Calculated properties

Crystal	Space group	System	Functional	Remark	Result	experiment
Nb1 Si4 W2 Zr1	Pm	-	r2SCAN+SOC	doubtful: it includes the strain energy of another functional's geometry	formation energy -0.33 eV/atom	-
Li1 Nb2 O5	P2/m	-	PBEsol	-	density 4.709 g/cm³; mean distance to the nearest neighbour 2.063 Å; mean distance from Li to its 12 nearest neighbours 2.788 Å	-
Pb1 S3 Si1	R3c	-	PBEsol	-	elastic constant C44 2.83 GPa	-
alpha-quartz SiO₂	P3₁21	nitrogen at the oxygen position (NO), 1/18 substitution	PBE	-	net spin moment of the cell 1 μB	-
C6 Hf1 Si3 Ti2	Cm	-	PBE	-	mean distance from Hf to its 4 nearest neighbours 2.138 Å; mean distance from Ti to its 4 nearest neighbours 2.026 Å	-
Al1 N2 Sc1	Pmmn	-	LDA	-	volume 9.6 Å³/atom	-
α-Al₂O₃	-	phosphorus at the oxygen position (PO), 1/24 substitution	HSE06+D3(BJ)	-	calculated widest gap near the Fermi level 2.677 eV; calculated gap between filled and empty levels 2.206 eV; net spin moment of the cell 1 μB; largest spin moment on one atom 0.313 μB	undoped Al2O3 (sapphire, R-3c): band gap = 9.0 eV
B4 C4 La1 Y1	P4/m	neutral yttrium vacancy (VY), 40-atom host supercell	PBE	-	density of states within about 0.4 eV of the Fermi level 0.139 states/eV per atom	-
S2 Sn1	Fd3̄m	(001) surface plane, 5.3 Å thin film	BLYP+D3(BJ)	-	electron affinity 4.48 eV	S2 Sn1 (2H polytype, hexagonal layered, P-3m1): electron affinity = 4.16 eV (single crystal, (001) face, 300 K, IPES and XPS secondary electron cut-off)
N2 O1 Si1 Ti1	Cm	-	PBE	-	formation energy -1.71 eV/atom	-
B2 Fe1 Ni1	Amm2	(010) surface plane, 8.7 Å thin film	WC	-	magnetic moment 0.34 μB/atom	-
Ba2TeS	P4/mmm	-	GW (G0W0 from PBE)	-	calculated band gap 2.64 eV	-